Simulation summary

At the HSE06 level, ScHO2 (Cmc21) (at 2 GPa) shows a calculated band gap of 6.24 eV.

At the HSE06@PBE level, SrCaSi (Pnma, No. 62) shows a calculated band gap of 0.87 eV.

According to LDA, W2MoS6O3 (Cmmm) has a calculated band gap of 0.00 eV.

At the LDA level, NbSTe (P-3m1) shows a calculated band gap of 0.00 eV.

According to HSE06, cubic aluminum nitride (F-43m, No. 216) has a calculated band gap of 4.59 eV. Measurements on it find a band gap of 5.34 eV (zinc blende, indirect).

According to PBE, copper (+1% biaxial strain in the (001) plane) has a calculated band gap of 0.00 eV. In experiments on unstrained Cu (Fm-3m), the band gap is 0 eV (a metal, no gap).

At the TPSS level, TiMoCo4 (F-43m, No. 216) (+1.5% uniaxial strain along [111]) shows a calculated band gap of 0.00 eV.

At the PBE level, TiSiC2 (P6_3mc, No. 186) shows a calculated band gap of 1.20 eV.

At the HSE06 level, cubic perovskite cesium manganese fluoride (remark: not the ground state) shows a calculated band gap of 4.67 eV.

According to LDA, InVS2Se2 (Cm, No. 8) (+1.5% uniaxial strain along [001]) has a calculated band gap of 0.00 eV.

At the HSE06@PBE level, PbZn3Se2Te2 (Cm, No. 8) (+1.2% biaxial strain in the (010) plane) shows a calculated band gap of 1.49 eV.

According to PBEsol, Hf3TiW8 (R3m) has a calculated band gap of 0.00 eV.

According to PBE0@PBE, Si2CGe (I-42d, No. 122) (+0.75% biaxial strain in the (100) plane) has a calculated band gap of 1.70 eV.

According to HSE06, ordered Mg0.5Zn0.5O (Pmn2_1, No. 31) (-0.8% uniaxial strain along [001]) has a calculated band gap of 3.36 eV. As measured, Mg0.5Zn0.5O (alloy) has a band gap of 4.5 eV (film, metastable solid solution).

At the GW (G0W0@PBE) level, alpha-NaAlO2 (R-3m) (+1% uniaxial strain along [1-100]) shows a calculated band gap of 7.27 eV.

At the PBE0 level, ordered W0.5Mo0.5Se2 (P-6m2, No. 187) (+3% biaxial strain in the (0001) plane) shows a calculated band gap of 1.70 eV. When W0.5Mo0.5Se2 (monolayer, P63/mmc) is measured, the optical gap is 1.65 eV (monolayer, 12 K, photoluminescence).